Simulation summary

TM predicts that tetragonal TiAu<sub>3</sub>In<sub>2</sub> (P4/mmm) has a net spin moment of 0.15 μB/atom.
PET-OMAD-S (machine-learned potential) predicts that hexagonal Al<sub>4</sub>SiC<sub>4</sub> (biaxial ε<sub>∥</sub> = +0.75%, (0001) plane) (remark: without LO-TO splitting) has a maximum zone-center phonon frequency (no LO-TO splitting) of 865 1/cm.
LDA (VWN) predicts that tetragonal Ti<sub>3</sub>In (I4/mmm) (ε = +2% along [001], all other strain components zero) has a D(E) averaged from about 0.2 eV below to about 0.2 eV above E<sub>F</sub> of 1.033 states/eV per atom and a mean Fermi speed of 2.311 10⁵ m/s.
r2SCAN gives orthorhombic Hg<sub>3</sub>ZnSeTe<sub>3</sub> (Pmm2) (biaxial ε<sub>∥</sub> = +0.8%, (001) plane) a calculated band gap E<sub>g</sub> of 0.00 eV.
Experimentally, CrSi2 (P6222) has a formation enthalpy of -77.3 kJ/mol (298 K). WC predicts that tetragonal CrSi<sub>2</sub> (chromium disilicide) (P4/mmm) (remark: not the ground state) has a formation enthalpy of -0.20 eV atom⁻¹.
HSE06 gives rhombohedral CuSnPTe (R3m) a minimum optical phonon frequency ω<sub>min</sub> at the Γ point (imaginary modes negative) of 44.36 1/cm.
MACE-MPA-0 (machine-learned potential) gives LiAgTa2O6 (R3) an atomic volume of 11.9 Å^3/atom.
SCAN gives tetragonal Rh<sub>3</sub>Al (I4/mmm) (lattice parameters set to Ag<sub>3</sub>Al values) a D(E) averaged from about 0.2 eV below to about 0.2 eV above E<sub>F</sub> of 1.114 states/eV per atom and a mean Fermi speed of 1.877 10⁵ m/s.
HSEsol gives monoclinic AlNb<sub>2</sub>MoW<sub>2</sub> (C2/m) an atomic volume of 15.9 Å^3/atom.
PBEsol predicts that monoclinic Cs<sub>2</sub>ScInTe<sub>4</sub> (C2) (remark: without LO-TO splitting) has a maximum zone-center phonon frequency (no LO-TO splitting) of 262 1/cm.
HSE06 gives orthorhombic Sr<sub>2</sub>CaAu (Amm2) (remark: doubtful: it includes the strain energy of another functional's geometry) a formation enthalpy of -0.34 eV atom⁻¹.
PBEsol predicts that tetragonal ZrNbMn<sub>2</sub> (P4/mmm) has a formation enthalpy of -0.11 eV atom⁻¹.
r2SCAN gives trigonal Co<sub>2</sub>AgAl (P3m1) (+1% axial strain in the [1-100] direction) a net spin moment of 0.91 μB/atom.
Experimentally, RuGa (Pm-3m) has a volume of 13.64 Å³/atom (diffraction). r2SCAN gives B2 RuGa an atomic volume of 13.5 Å^3/atom.
r2SCAN predicts that B2CO (I-42d) (at 5 GPa) has a calculated band gap E<sub>g</sub> of 3.49 eV.
PBEsol+D3(BJ) predicts that orthorhombic CsRbLi<sub>4</sub>F<sub>6</sub> (Cmmm) (remark: doubtful) has a directional harmonic mean hole mass ⟨1/m<sub>h</sub>*⟩⁻¹ of 1.269 m₀.
OFR2 gives hexagonal VP (vanadium monophosphide) (P-6m2) a D(E) averaged from about 0.4 eV below to about 0.4 eV above E<sub>F</sub> of 0.486 states/eV per atom.
r2SCAN predicts that trigonal InGa<sub>5</sub>P<sub>5</sub>Sb (P3m1) (biaxial ε<sub>∥</sub> = +1.2%, (0001) plane) has a lattice parameter a of 4.021 angstrom, a c lattice constant of 19.65 angstrom, a ρ<sub>calc</sub> of 4.466 g/cc, a mean distance to the closest neighbouring atom of 2.409 angstrom, a minimum distance from In to its nearest neighbors of 2.508 angstrom and a maximum first-shell bond length around indium of 2.561 angstrom.
LAK predicts that monoclinic HgTl<sub>2</sub>PbBr<sub>4</sub> (C2/m) has an effective mass of electrons of 0.36 m₀.
rigid-ion Morse (force field) gives orthorhombic Mg<sub>3</sub>ZnO<sub>4</sub> (Cmmm) (biaxial ε<sub>∥</sub> = +1.2%, (001) plane) an atomic volume of 9.6 Å^3/atom.
r2SCAN gives hexagonal RbC (P-62m) (remark: without LO-TO splitting) a maximum zone-center phonon frequency (no LO-TO splitting) of 1884 1/cm.
PBEsol predicts that orthorhombic InCu<sub>2</sub>Sb (Pmmm) has an atomic volume of 19.0 Å^3/atom.
r2SCAN+rVV10 predicts that LaNiCuGa (R3m) has an atomic volume of 18.6 Å^3/atom.
HSE06+D3(BJ) predicts that rhombohedral MgVI<sub>4</sub> (R-3m) has an effective mass of electrons of 0.61 m₀.
Experiment gives unstrained MoPt2 (Immm) a volume of 15.06 Å³/atom (diffraction). HISS gives MoPt2 (Immm) (+1.6% biaxial strain in the (100) plane) an atomic volume of 15.1 Å^3/atom.
Experimentally, unstrained ZnTe (cubic, F-43m) has a static permittivity of 10.4 (300 K). r2SCAN+D3(BJ)-ATM predicts that zinc-blende ZnTe (+3% [001]/[110] shear strain) has a static dielectric constant ε<sub>0</sub> of 10.3.
PET-OMat-S+D3(BJ) (machine-learned potential) gives tetragonal GeSiO<sub>4</sub> (I4<sub>1</sub>md) (-2% axial strain in the [110] direction) a strain energy per atom of 2.368 meV atom⁻¹ and a uniaxial stress (+ tensile, − compressive) of -4.672 GPa.
WC gives cubic Si<sub>4</sub>C<sub>3</sub>Ge (P-43m) a D(E) averaged from about 0.2 eV below to about 0.2 eV above E<sub>F</sub> of 0.146 states/eV per atom.
r2SCAN predicts that trigonal Cs<sub>2</sub>KAt<sub>3</sub> (P-3m1) has a calculated band gap E<sub>g</sub> of 3.62 eV.
vdW-DF-C09 predicts that rhombohedral Ba<sub>3</sub>Mg<sub>3</sub>Sb<sub>2</sub>AsH<sub>3</sub> (R3) has a formation enthalpy of -0.91 eV atom⁻¹.
SevenNet-l3i5 (machine-learned potential) predicts that monoclinic KRbLi<sub>2</sub>ZrTe<sub>4</sub> (P2) has a formation enthalpy of -1.02 eV atom⁻¹.
evGW0@PBEsol gives trigonal Ba<sub>2</sub>NH (barium hydride nitride) (P-3m1) a calculated band gap E<sub>g</sub> of 2.49 eV.